crystal  symmetry  case  measured  functional  remark  result
Cu3Br2I  I4/mmm, #139  -  -  PBEsol  -  formation energy per atom -0.15 eV per atom
NiAu  C2/m  -  -  PBE  -  net magnetization 0.24 μ_B/atom
In5AlP3As3  P3m1  -  -  PET-OMAD-S (machine-learned potential)  -  K0 61 GPa
MnPd2  Pnma, #62  -  -  PBEsol  -  cell volume per atom 14.2 Å3/atom
MnPd2As  Fm-3m, #225  -  -  PBEsol  -  crystal density 9.627 g cm⁻³; average nearest-neighbor distance 2.678 Å; unit-cell parameter a 6.184 Å; average of the 8 shortest interatomic distances from the As site 2.678 Å
TiNbGe2  Amm2, #38  under biaxial strain of +1.5% in the (100) plane  -  LDA  -  DOS at EF 0.578 states/eV per atom; Fermi velocity averaged over the Fermi surface 4.735 10⁵ m/s
Mg2SiO4  P-3m1, #164  under biaxial strain of +3% in the (10-10) plane  -  r2SCAN+D3(BJ)  -  energy relative to the unstrained structure 15.99 meV atom⁻¹; average of the two in-plane principal stresses (tension taken as positive) 7.993 GPa
B2 PtHf  Pm-3m, #221  -  a = 3.23 Å (diffraction)  PBEsol  -  crystal density 17.34 g cm⁻³; average nearest-neighbor distance 2.853 Å; unit-cell parameter a 3.295 Å; average of the 10 shortest interatomic distances from the Hf site 2.942 Å
MoSeTe  P-3m1  +1% biaxial strain in the (0001) plane  -  HSE06@PBE  -  computed Eg 0.75 eV
cinnabar (HgS)  P3221, #154  under biaxial strain of -2% in the (0001) plane  -  PBE+D3(BJ)  -  lowest zone-center optical phonon frequency (negative if imaginary) 33.14 cm^-1
HfV2W3  Cmmm, #65  -  -  SevenNet-l3i5 (machine-learned potential)  -  GH 46.61 GPa; Hill-averaged Young's modulus 130.8 GPa
L12 MgAg3  Pm-3m  +1% biaxial strain in the (001) plane  -  PBEsol  without LO-TO splitting  highest Γ-point phonon frequency 226 cm^-1
Hg2BeSeTe2  I-4m2, #119  -  -  PBE  -  formation energy per atom -0.19 eV per atom
MgMnTe2  P-3m1, #164  -  -  PET-OMat-S (machine-learned potential)  not the ground state  cell volume per atom 25.8 Å3/atom
MgTaHg6  P-6m2, #187  -  -  PET-OMat-S (machine-learned potential)  -  cell volume per atom 21.6 Å3/atom
As2S3  C2/m, #12  in the unit cell of As2Se3  -  PBE+D3(BJ)  -  average nearest-neighbor distance 2.400 Å; first-shell ⟨d⟩ at the S site 2.620 Å
orthorhombic GeS  Pnma  -2.4% biaxial strain in the (100) plane  unstrained GeS (orthorhombic layered, Pnma): hole mass 1.59 m_e (along b, 77 K, ARPES)  rev-vdW-DF2  -  directionally averaged hole effective mass (harmonic mean) 0.319 m_0; energy relative to the unstrained structure 9.096 meV atom⁻¹; average of the two in-plane principal stresses (tension taken as positive) -2.937 GPa
TiPtSi2  Pmn21, #31  under biaxial strain of -0.75% in the (001) plane  -  SevenNet-l3i5 (machine-learned potential)  -  cell volume per atom 14.7 Å3/atom
PbGe  F-43m, #216  under biaxial strain of +0.75% in the (110) plane  -  revPBE  -  average DOS within approximately ±0.2 eV of the Fermi level 0.200 states/eV per atom; Fermi velocity averaged over the Fermi surface 7.644 10⁵ m/s
InGa3Se4  P3m1  -  -  optB88-vdW  doubtful: it includes the strain energy of another functional's geometry  formation energy per atom -0.54 eV per atom
Cs2Te3  Cmc21, #36  -  -  PET-OMAD-S (machine-learned potential)  -  cell volume per atom 42.3 Å3/atom
Cs6ZnSnS6  Cm  -  -  PBE  doubtful  directionally averaged hole effective mass (harmonic mean) 6.327 m_0
TaVO4  Pmn21, #31  in the unit cell of TaNbO4  -  LDA  -  net magnetization 0.30 μ_B/atom
ordered Zr0.5Ti0.5N  P-6m2, #187  under biaxial strain of +1.5% in the (0001) plane  -  LDA  without LO-TO splitting  highest Γ-point phonon frequency 694 cm^-1